First-principles data

Task: estimate the DFT-HSE06 result for LiAlS2 [I-42d].
Answer: κ_L along the highest-κ_L direction (BTE, HSE06, 300 K) 25.21 W/m-K

Q: What does DFT-HSE06 give for DySnSbO6 [P312]?
A: The κ_L along the highest-κ_L direction (BTE, HSE06, 300 K) is 13.41 W/m-K.

Q: What does DFT-HSE06 give for BaLuCuS3 [Cmcm]?
A: The κ_L along the highest-κ_L direction (BTE, HSE06, 300 K) is 3.88 W/m-K.

Q: What does DFT-HSE06 give for Al5C3N [P63/mmc]?
A: The κ_L along the highest-κ_L direction (BTE, HSE06, 300 K) is 18.08 W/m-K and the ratio of polycrystalline to single-crystal lattice thermal conductivity for 50 nm grains at 300 K in HSE06 is 56.3 %.

Task: estimate the DFT-HSE06 result for 1:2 ordered perovskite Ba3MgTa2O9 (temperature: 300).
Answer: κ_L along the highest-κ_L direction (BTE, HSE06, 300 K) 5.87 W/m-K, orientation-averaged phonon thermal conductivity at 300 K excluding phonon-isotope scattering (BTE with the HSE06 hybrid functional) 5.61 W/m-K, four-phonon scattering fraction for heat-carrying phonons at 300 K (BTE, HSE06) 7.0 %, cutoff MFP giving half of the total lattice thermal conductivity at 300 K by the BTE with the HSE06 hybrid functional 23.9 nm, a-axis lattice thermal conductivity at 300 K (BTE, HSE06) 5.87 W/m-K and lattice thermal conductivity along the b axis at 300 K from the Boltzmann transport equation with HSE06 5.87 W/m-K

Task: estimate the DFT-HSE06 result for Ca2PF [Pmmn].
Answer: κ_L along the highest-κ_L direction (BTE, HSE06, 300 K) 7.04 W/m-K

Q: What does DFT-HSE06 give for Cu2SnSe2S [Cc] (temperature: 300)?
A: The κ_L along the highest-κ_L direction (BTE, HSE06, 300 K) is 2.56 W/m-K, the orientation-averaged phonon thermal conductivity at 300 K excluding phonon-isotope scattering (BTE with the HSE06 hybrid functional) is 2.44 W/m-K, the four-phonon scattering fraction for heat-carrying phonons at 300 K (BTE, HSE06) is 13.7 %, the cutoff MFP giving half of the total lattice thermal conductivity at 300 K by the BTE with the HSE06 hybrid functional is 115.7 nm, the a-axis lattice thermal conductivity at 300 K (BTE, HSE06) is 2.42 W/m-K and the lattice thermal conductivity along the b axis at 300 K from the Boltzmann transport equation with HSE06 is 2.38 W/m-K.

Q: What does DFT-HSE06 give for Cu2HgGeTe2S2 [C2] (temperature: 300)?
A: The κ_L along the highest-κ_L direction (BTE, HSE06, 300 K) is 1.86 W/m-K, the orientation-averaged phonon thermal conductivity at 300 K excluding phonon-isotope scattering (BTE with the HSE06 hybrid functional) is 1.63 W/m-K, the four-phonon scattering fraction for heat-carrying phonons at 300 K (BTE, HSE06) is 19.7 %, the cutoff MFP giving half of the total lattice thermal conductivity at 300 K by the BTE with the HSE06 hybrid functional is 80.8 nm, the a-axis lattice thermal conductivity at 300 K (BTE, HSE06) is 1.65 W/m-K and the lattice thermal conductivity along the b axis at 300 K from the Boltzmann transport equation with HSE06 is 1.60 W/m-K.

Task: estimate the DFT-HSE06 result for brannerite-type MgV2O6 (temperature: 300).
Answer: κ_L along the highest-κ_L direction (BTE, HSE06, 300 K) 3.70 W/m-K, orientation-averaged phonon thermal conductivity at 300 K excluding phonon-isotope scattering (BTE with the HSE06 hybrid functional) 2.63 W/m-K, four-phonon scattering fraction for heat-carrying phonons at 300 K (BTE, HSE06) 22.0 %, cutoff MFP giving half of the total lattice thermal conductivity at 300 K by the BTE with the HSE06 hybrid functional 2.5 nm, a-axis lattice thermal conductivity at 300 K (BTE, HSE06) 1.99 W/m-K and lattice thermal conductivity along the b axis at 300 K from the Boltzmann transport equation with HSE06 3.70 W/m-K

Q: What does DFT-HSE06 give for Ga2SiSe [I-42d] (temperature: 300)?
A: The κ_L along the highest-κ_L direction (BTE, HSE06, 300 K) is 10.92 W/m-K, the orientation-averaged phonon thermal conductivity at 300 K excluding phonon-isotope scattering (BTE with the HSE06 hybrid functional) is 10.83 W/m-K, the four-phonon scattering fraction for heat-carrying phonons at 300 K (BTE, HSE06) is 9.1 %, the cutoff MFP giving half of the total lattice thermal conductivity at 300 K by the BTE with the HSE06 hybrid functional is 113.9 nm, the a-axis lattice thermal conductivity at 300 K (BTE, HSE06) is 10.92 W/m-K and the lattice thermal conductivity along the b axis at 300 K from the Boltzmann transport equation with HSE06 is 10.92 W/m-K.

Q: What does DFT-HSE06 give for Mg2ZnTe3 [Cmc21] (temperature: 300, grain: 20)?
A: The κ_L along the highest-κ_L direction (BTE, HSE06, 300 K) is 10.65 W/m-K, the orientation-averaged phonon thermal conductivity at 300 K excluding phonon-isotope scattering (BTE with the HSE06 hybrid functional) is 9.87 W/m-K, the four-phonon scattering fraction for heat-carrying phonons at 300 K (BTE, HSE06) is 16.6 %, the cutoff MFP giving half of the total lattice thermal conductivity at 300 K by the BTE with the HSE06 hybrid functional is 199.5 nm, the a-axis lattice thermal conductivity at 300 K (BTE, HSE06) is 8.69 W/m-K and the lattice thermal conductivity along the b axis at 300 K from the Boltzmann transport equation with HSE06 is 9.38 W/m-K.

Q: What does DFT-HSE06 give for MgHg2O3 [Cmc21] (temperature: 300)?
A: The κ_L along the highest-κ_L direction (BTE, HSE06, 300 K) is 1.11 W/m-K, the orientation-averaged phonon thermal conductivity at 300 K excluding phonon-isotope scattering (BTE with the HSE06 hybrid functional) is 0.90 W/m-K, the four-phonon scattering fraction for heat-carrying phonons at 300 K (BTE, HSE06) is 21.5 %, the cutoff MFP giving half of the total lattice thermal conductivity at 300 K by the BTE with the HSE06 hybrid functional is 2.6 nm, the a-axis lattice thermal conductivity at 300 K (BTE, HSE06) is 0.74 W/m-K and the lattice thermal conductivity along the b axis at 300 K from the Boltzmann transport equation with HSE06 is 0.84 W/m-K.

Task: estimate the DFT-HSE06 result for Cd2P3Cl [C2/c].
Answer: κ_L along the highest-κ_L direction (BTE, HSE06, 300 K) 3.09 W/m-K

Q: What does DFT-HSE06 give for BaBi2O6 [P-31m] (temperature: 300)?
A: The κ_L along the highest-κ_L direction (BTE, HSE06, 300 K) is 5.56 W/m-K, the orientation-averaged phonon thermal conductivity at 300 K excluding phonon-isotope scattering (BTE with the HSE06 hybrid functional) is 4.59 W/m-K, the four-phonon scattering fraction for heat-carrying phonons at 300 K (BTE, HSE06) is 8.2 %, the cutoff MFP giving half of the total lattice thermal conductivity at 300 K by the BTE with the HSE06 hybrid functional is 25.3 nm, the a-axis lattice thermal conductivity at 300 K (BTE, HSE06) is 5.56 W/m-K and the lattice thermal conductivity along the b axis at 300 K from the Boltzmann transport equation with HSE06 is 5.56 W/m-K.

As measured, HfSiO4 (I41/amd) has a thermal conductivity of 13.3 W/(m K) (polycrystal, 97.6% dense, 303 K, laser flash and hot disk).
Q: What does DFT-HSE06 give for HfSiO4 [I41/amd] (temperature: 300)?
A: The κ_L along the highest-κ_L direction (BTE, HSE06, 300 K) is 22.22 W/m-K, the orientation-averaged phonon thermal conductivity at 300 K excluding phonon-isotope scattering (BTE with the HSE06 hybrid functional) is 20.11 W/m-K, the four-phonon scattering fraction for heat-carrying phonons at 300 K (BTE, HSE06) is 3.2 %, the cutoff MFP giving half of the total lattice thermal conductivity at 300 K by the BTE with the HSE06 hybrid functional is 82.6 nm, the a-axis lattice thermal conductivity at 300 K (BTE, HSE06) is 18.85 W/m-K and the lattice thermal conductivity along the b axis at 300 K from the Boltzmann transport equation with HSE06 is 18.85 W/m-K.

Task: estimate the DFT-HSE06 result for SrNb2O6 [Pbcn].
Answer: κ_L along the highest-κ_L direction (BTE, HSE06, 300 K) 4.79 W/m-K